When TiCuAl₂ [No. 44] (+1.5% uniaxial strain parallel to [010]) is calculated with DFT (PBEsol), the volume is 15 Å³/atom. When PbGe [No. 186] is calculated with r2SCAN meta-GGA, the volume is 32 Å³/atom. When bcc titanium is calculated with MEAM (force field), the volume is 17 Å³/atom. When it is measured, the volume is 17.68 Å³/atom (298 K, diffraction). When MgZn₄O₅ [No. 119] (-0.75% uniaxial strain parallel to [001]) is calculated with SevenNet-0 (machine-learned potential), the volume is 12 Å³/atom. When berndtite (tin(IV) sulfide) [No. 164] is calculated with r2SCAN+D3(BJ), the volume is 23 Å³/atom. When Re₂RuPtSi₂ [No. 31] is calculated with DFT (PBEsol), the volume is 14 Å³/atom. When BiSc₂InN₄ [No. 123] ((001) biaxial strain, ε = +2%) is calculated with DFT (PBEsol), the volume is 13 Å³/atom. We ran r2SCAN+rVV10 on Sr2ZrTiO6 [P4/mmm] and found that its volume is 13 Å³/atom. When Pb₃Zn₃STe₅ [No. 156] is calculated with PET-OMat-S+D3(BJ) (machine-learned potential), the volume is 34 Å³/atom. We ran EAM (force field) on TaMo₂ [No. 69] ((001) biaxial strain, ε = +1.5%) and found that its volume is 17 Å³/atom. When gallium(II) selenide [No. 187] (-1.2% uniaxial strain parallel to [112̄0]) is calculated with PBE+D3(BJ), the volume is 24 Å³/atom. In experiments on unstrained GaSe (P-6m2), the volume is 24.14 Å³/atom (diffraction). When α-zirconium monosilicide is calculated with PET-MAD-S 1.6 (machine-learned potential), the volume is 18 Å³/atom. When it is measured, the volume is 17.41 Å³/atom (diffraction).